DFT results

PBE gives SnBe$_2$LiGe (P4/nmm) a V/N of 16.5 Å^3/atom.
r2SCAN+D3(BJ) predicts that 6H-SiC (P63mc) (+3% uniaxial strain along [0001]) has a hole effective mass (harmonic mean over directions) of 0.656 m_e. In experiments on unstrained SiC (6H, P63mc), the hole mass is 1 m_e (single overall value).
PBEsol gives MoHfV$_2$S$_8$ (Cmmm) a net magnetic moment μ of 0.10 μB per atom.
PBE predicts that Ni$_4$Sc$_3$Si$_4$ (Immm) has a V/N of 14.3 Å^3/atom.
PBEsol gives MoNbTi$_2$S$_8$ (C2/m) (ε$_{biax}$ = -0.5% in the (100) plane) a V/N of 17.9 Å^3/atom.
HSE06 predicts that LaLuAl2O6 (I-42m) has a calculated minimum direct band gap of 5.396 eV.
r2SCAN+D3(BJ) predicts that ordered Ga$_{0.5}$Al$_{0.5}$As$_{0.5}$Sb$_{0.5}$ (Pmm2) has an aggregate shear-wave velocity V$_S$ of 2.864 km/s and a Debye temperature Θ$_D$ from the average sound velocity of 321.6 K.
Stillinger-Weber (force field) predicts that Hg6S5Te (P3m1) has a V/N of 26.3 Å^3/atom.
PBEsol gives Hf$_2$CB (R$\bar{3}$m) a density of electronic states g(E) within roughly 0.2 eV on either side of the Fermi level of 0.382 states/eV per atom and an average Fermi velocity of 5.991 10⁵ m/s.
PET-MAD-S 1.6+D3(BJ) (machine-learned potential) gives Ga3AlAsSb3 (R3m) an arithmetic mean of the Voigt and Reuss shear moduli of 32.59 GPa, an aggregate Young's modulus Y (VRH) of 82.10 GPa, an elastic stiffness constant C$_{11}$ of 105.7 GPa, an elastic stiffness constant C$_{12}$ of 36.17 GPa, an elastic stiffness constant C$_{13}$ of 27.78 GPa and an elastic stiffness constant C$_{33}$ of 117.1 GPa.
PBE0 gives Cu$_2$CsCl$_3$ (Cmcm) a calculated minimum direct band gap of 4.418 eV. Experiment gives Cu2CsCl3 (Cmcm) an optical gap of 4.33 eV (film, 90 K, optical absorption).
PBEsol gives FeIn2S4 (Fd-3m) (+1.2% uniaxial strain along [001]) a theoretical density of 4.731 g/cc, an avg. NN distance r$_{NN}$ of 2.380 Å, a shortest center-to-vertex distance in the Fe coordination polyhedron of 2.285 Å, a first-shell Fe bond distance (max.) of 2.285 Å and a ⟨ε$_⊥$⟩ of -0.422 %. Experimentally, unstrained FeIn2S4 (indite, Fd-3m) has a density of 4.59 g/cm³.
PBEsol predicts that ordered Mg$_{0.5}$Cd$_{0.25}$Zn$_{0.25}$S (P4mm) has a V/N of 17.7 Å^3/atom.
vdW-DF2 predicts that ordered Hf$_{0.5}$Ti$_{0.5}$MoC$_2$ (C2/m) (uniaxial strain ∥ [010]: -3%) has a density of electronic states g(E) within roughly 0.2 eV on either side of the Fermi level of 0.283 states/eV per atom.
PBE gives TaCrN$_2$ (P4/mmm) (AFM, alternating (001) planes) a net magnetic moment μ of 0.00 μB per atom.
revPBE gives Mn2FeTe3 (R-3c) (at 2 GPa) a net magnetic moment μ of 1.16 μB per atom.
WC gives SnMoS2Se2 (P3m1) (-0.8% biaxial strain in the (0001) plane) a density of electronic states g(E) within roughly 0.2 eV on either side of the Fermi level of 0.269 states/eV per atom.
PBEsol gives TaMgO$_3$ (Pm$\bar{3}$m) a heat of formation of -2.29 eV atom⁻¹.
PET-OMAD-S (machine-learned potential) predicts that Al$_2$CuRh (P4/mmm) (ε$_{biax}$ = -2% in the (001) plane) (remark: without LO-TO splitting) has a highest-frequency Γ mode without LO–TO splitting of 357 cm-1.
PBEsol gives PdCo$_5$ (R32) (uniaxial strain ∥ [1$\bar{1}$00]: -2%) a V/N of 11.1 Å^3/atom.
PBE predicts that ordered Ba$_{0.5}$Ca$_{0.5}$GaBi (P2/m) (uniaxial ε_[100] = +2.4%, ε$_⊥$ = 0) has a density of electronic states g(E) within roughly 0.2 eV on either side of the Fermi level of 0.358 states/eV per atom.
SevenNet-0 (machine-learned potential) predicts that Sn$_2$Ni$_3$Ag$_3$ (P4mm) has a V/N of 16.3 Å^3/atom.
r2SCANh predicts that Ba2ZrSnO6 (P4/mmm) (at 8 GPa) has a calculated band gap E$_g$ of 5.43 eV. In experiments on BaZr0.5Sn0.5O3 (alloy, Pm-3m) at ambient pressure, the band gap is 4.2 eV (UV-vis diffuse reflectance at room temperature).
PBE gives ordered Cd$_{0.8}$Zn$_{0.2}$Te (Imm2) (ε$_{biax}$ = -1.5% in the (001) plane) a unit-cell parameter a of 4.542 Å, a cell length b of 22.75 Å, a cell length c of 6.653 Å, a theoretical density of 5.569 g/cc, an avg. NN distance r$_{NN}$ of 2.780 Å and a shortest center-to-vertex distance in the Cd coordination polyhedron of 2.841 Å.